Simulation summary

DFT-LDA predicts that tetragonal Bi2MgO6 in P42/mnm, no. 136 (under biaxial strain of +1% in the (001) plane, other dimensions fixed) (remark: doubtful: the k-points may have missed a band edge, or a crossing of bands) has a theoretical minimum vertical band gap of 0.525 eV. Measurements on unstrained Bi2MgO6 (P42/mnm) find an optical gap of 1.8 eV (diffuse reflectance).
DFT (PBEsol) predicts that orthorhombic CaClCs2I3 in Immm, no. 71 has a volume per atom of 44 Å3/atom.
r2SCAN meta-GGA gives Ba2HoSbO6 in Fm-3m (-3% biaxial strain in the (001) plane) (remark: not the ground state) a total magnetic moment per atom of 0.4 μ_B/atom.
r2SCAN-L gives ZrHf2B6 in P6/mmm a density of electronic states g(E) within roughly 0.2 eV on either side of the Fermi level of 0.095 states/eV per atom.
Stillinger-Weber (force field) gives rhombohedral HgSe2Te3Zn4 in R3m, no. 160 (ε = +2.4% along [11-20], all other strain components zero) (remark: without LO-TO splitting) a maximum zone-center phonon frequency (no LO-TO splitting) of 306 cm-1.
r2SCAN meta-GGA predicts that orthorhombic GeSi2Ta2V in Cmmm, no. 65 has a heat of formation of -0.2 eV/atom.
PBEsol+SOC gives monoclinic CsHSn in P21/m, no. 11 a volume per atom of 32 Å3/atom.
SevenNet-l3i5 (machine-learned potential) gives rhombohedral CdSb4SeTl4 in R3m, no. 160 a heat of formation of 0.0 eV/atom.
DFT (PBEsol) predicts that rhombohedral Hg4MgSeTe4 in R3m, no. 160 has a heat of formation of -0.3 eV/atom.
r2SCAN meta-GGA gives orthorhombic Cd2Hg2S3Se in Pmm2, no. 25 a theoretical minimum vertical band gap of 0.445 eV.
r2SCAN meta-GGA predicts that tetragonal Co4Fe3Ge in P4/mmm, no. 123 (2 GPa) has a volume per atom of 11 Å3/atom.
r2SCAN meta-GGA gives triclinic HfSSnTe3 in P-1, no. 2 (remark: doubtful: it includes the strain energy of another functional's geometry) a heat of formation of -0.7 eV/atom.
DSH gives monoclinic Al4As4Ga2NP in Cm, no. 8 a theoretical band gap E_g of 1.2 eV.
DFT (PBEsol) gives rhombohedral As5B2Ga2In in R3m, no. 160 an isotropic shear modulus μ (Hill approximation) of 44.04 GPa, an isotropic Young's modulus in the Voigt–Reuss–Hill (VRH) scheme of 111.2 GPa, a C11 of 126.5 GPa, a C12 of 47.67 GPa, a C13 of 43.67 GPa and a C33 of 189.9 GPa.
DFT (PBEsol) gives orthorhombic AlN4Sc3 in Cmmm, no. 65 a lowest zone-center optical phonon frequency (negative if imaginary) of 177.8 cm-1, a mean κ_lat (T = 300 K) of 16.29 W/(m·K) and an average κ_L at 300 K (isotopically pure) of 16.29 W/(m·K).
HSE06 hybrid DFT predicts that InGa2AlSb2As2 in Cm (-1% uniaxial strain along [001]) has a volume per atom of 27 Å3/atom.
DFT (PBEsol) predicts that ZrSi3CGe3 in Pmm2 has a volume per atom of 19 Å3/atom.
r2SCAN meta-GGA gives CoCuAg8 in Cmmm (remark: not the ground state) a theoretical density of 10.09 g/cm³, a mean nearest-neighbor separation of 2.768 Å, a length of lattice vector a of 4.052 Å, a lattice constant b of 19.82 Å, a cell length c of 4.041 Å and an average Ag-site bond length (12 nearest neighbors) of 2.864 Å.
DFT (PBEsol) gives BaCa4O5 in C2/m a volume per atom of 15 Å3/atom.
DFT (PBEsol) predicts that cubic Co4IrTi in F-43m, no. 216 has a heat of formation of -0.2 eV/atom.
r2SCAN meta-GGA predicts that rhombohedral As3In7P2Sb2 in R3m, no. 160 (ε = -2.25% along [1-100], all other strain components zero) (remark: without LO-TO splitting) has a maximum zone-center phonon frequency (no LO-TO splitting) of 321 cm-1.
DFT-LDA predicts that tetragonal Ir3Mo4Rh in I4/mmm, no. 139 has a theoretical band gap E_g of 0.0 eV.
SG4 predicts that tetragonal PPbTa in P4/nmm, no. 129 has a volume per atom of 20 Å3/atom.
HSE06 hybrid DFT predicts that ScCuS2 in P3m1 has a theoretical density of 3.893 g/cm³, a mean nearest-neighbor separation of 2.361 Å, a length of lattice vector a of 3.742 Å, a cell length c of 6.074 Å and an average Sc-site bond length (6 nearest neighbors) of 2.593 Å. When ScCuS2 (P3m1) is measured, a = 3.733, c = 6.098 Å (diffraction).
r2SCAN meta-GGA predicts that hexagonal CoNi5 in P-62m, no. 189 (remark: without LO-TO splitting) has a maximum zone-center phonon frequency (no LO-TO splitting) of 291 cm-1.
WC predicts that Hf2V3Co in R-3m has a theoretical band gap E_g of 0.0 eV.
r2SCAN meta-GGA gives MnAl in Pm-3m (-1% biaxial strain in the (111) plane) (remark: doubtful) an energy difference ΔE with respect to the unstrained lattice of 2.868 meV/atom.
r2SCAN+D4 predicts that monoclinic oxygen in C2/m, no. 12 has a theoretical band gap E_g of 1.3 eV.
HSE06 hybrid DFT predicts that ScAlN2 in P4/mmm (+0.8% biaxial strain in the (001) plane) has a theoretical band gap E_g of 1.8 eV.
DFT (PBEsol) gives CuAu-ordered CuInS2 an isotropic shear modulus μ (Hill approximation) of 26.57 GPa, an isotropic Young's modulus in the Voigt–Reuss–Hill (VRH) scheme of 71.46 GPa, a largest normal-mode wavenumber at the simulation cell's Brillouin-zone center of 318.8 cm-1, a Voigt-Reuss-Hill Poisson ratio ν_VRH of 0.345, a longitudinal acoustic velocity (polycrystalline average) of 4.808 km s⁻¹ and a transverse sound velocity v_t of the polycrystalline aggregate of 2.341 km s⁻¹.
r2SCAN+rVV10 predicts that trigonal AlIn2P3 in P-3m1, no. 164 (-1% biaxial strain parallel to (0001)) has a volume per atom of 19 Å3/atom.
HSE06 hybrid DFT predicts that tetragonal Se2V3 in I4/mmm, no. 139 (at the lattice parameters of Nb3Se2) has a theoretical band gap E_g of 0.0 eV.